Calculated properties

crystal & space group & case & method & remark & atomic volume [Å³ per atom] & measured \\
\hline
In4AlSb2As3 & R3m & - & PET-OMAD-S (machine-learned potential) & - & 29.6 & - \\
Cr3Si-type Mo$_{3}$Pt & - & (111)-plane biaxial strain: -1% & PET-MAD-S 1.6 (machine-learned potential) & - & 15.4 & unstrained Mo3Pt (Pm-3n): volume 15.50 Å³/atom (diffraction) \\
Al6 Co1 Ni1 Ru4 & Cmmm & (001)-plane biaxial strain: -1% & PBEsol & - & 12.5 & - \\
NdOCl & P4/nmm & +0.5% uniaxial strain along [100] & PET-OMat-S (machine-learned potential) & - & 18.9 & unstrained NdOCl (P4/nmm): volume 18.25 Å³/atom (diffraction) \\
F8 Li2 Mg3 & R$\bar{3}$m & - & rev-vdW-DF2 & - & 11.4 & - \\
Fe1 O3 V1 & R3c & - & SevenNet-l3i5 (machine-learned potential) & - & 10.5 & - \\
La1 P4 Ru4 Y1 & C2/m & - & MACE-MPA-0 (machine-learned potential) & - & 16.5 & - \\
Ag1 La1 Pb5 & P4/mmm & (001)-plane biaxial strain: +0.75% & PBE & - & 31.1 & - \\
ZnPb3O4 & P4mm & - & revPBE+D3(BJ) & - & 18.0 & - \\
Pb2SiGeN4 & P3m1 & +1% biaxial strain in the (0001) plane & r2SCAN+rVV10 & - & 16.1 & - \\
Cd & R-3m & - & PBE+D3 & - & 23.4 & Cd (P63/mmc): volume 21.59 Å³/atom (diffraction) \\
Cd1 Hg1 Te2 & P3m1 & - & PBEsol & - & 34.2 & - \\
trigonal Se & P3221 & -1% biaxial strain in the (0001) plane & MACE-MPA-0+D3(BJ) (machine-learned potential) & doubtful: it relaxed to a cell whose proportions differ from the given one's by over 8% & 28.4 & unstrained Se (P3121): volume 27.26 Å³/atom (diffraction) \\
hcp Y & P6$_{3}$/mmc & - & LDA & - & 30.1 & volume 33.18 Å³/atom (diffraction) \\
InTe & P63/mmc & - & PET-MAD-S 1.6+D3(BJ) (machine-learned potential) & - & 35.4 & InTe (Fm-3m): volume 29.22 Å³/atom (diffraction) \\
Co1 Cr4 Hf9 & P6$_{3}$/mmc & - & PBE & - & 18.2 & - \\
Cd2 Hg3 Te6 Zn1 & P3m1 & P3m1 ordering, 30% unlike pairs & r2SCAN & - & 34.3 & - \\
Ca1 Cl4 Mg1 & C2/m & -1% uniaxial strain parallel to [010] & PBE+D3 & - & 25.1 & - \\
Cd1 S4 Te1 Zn4 & R3m & - & PBE & - & 22.9 & - \\
Al2 C3 N3 Ti8 & P$\bar{3}$m1 & - & MACE-MPA-0 (machine-learned potential) & - & 11.7 & - \\
Dy4 Mg1 Mn1 & F$\bar{4}$3m & - & PBE & - & 26.9 & - \\
As4 Ga1 In3 & R3m & +3.6% uniaxial strain parallel to [0001] & PBE & - & 28.8 & - \\
C2 Si1 Ti1 & R3m & - & PET-OMAD-S+D3(BJ) (machine-learned potential) & - & 11.4 & - \\
Ge1 O4 Sn1 & P2/c & (100)-plane biaxial strain: -2.4% & rigid-ion Morse (force field) & - & 10.2 & - \\
As2 B3 In1 N2 & R3m & at a pressure of 4 GPa & GFN1-xTB (tight binding) & - & 11.8 & - \\
C1 Si1 & P$\bar{6}$m2 & - & rev-vdW-DF2 & - & 13.8 & C1 Si1 (R3m): volume 10.34 Å³/atom (diffraction) \\
Cu4 Ga4 Gd3 & Cm & - & PBE+U & - & 19.2 & - \\
B2 YZn & - & at a pressure of 2 GPa & PET-OMat-S (machine-learned potential) & - & 22.2 & YZn (Pm-3m) at ambient pressure: volume 22.56 Å³/atom (diffraction) \\
Cs2 F2 H2 Mg1 & I4/mmm & -3% uniaxial strain parallel to [001] & PBEsol & - & 18.1 & - \\
Ga1 In3 Se3 Te1 & P3m1 & +2% uniaxial strain parallel to [11$\bar{2}$0] & MACE-MPA-0+D3(BJ) (machine-learned potential) & - & 30.2 & - \\
Ge1 O4 Ti1 & Pmn2$_{1}$ & - & PBE & - & 10.3 & - \\
Cu1 H2 Na1 S2 & Pccm & (010)-plane biaxial strain: +0.5% & PBE & - & 17.2 & - \\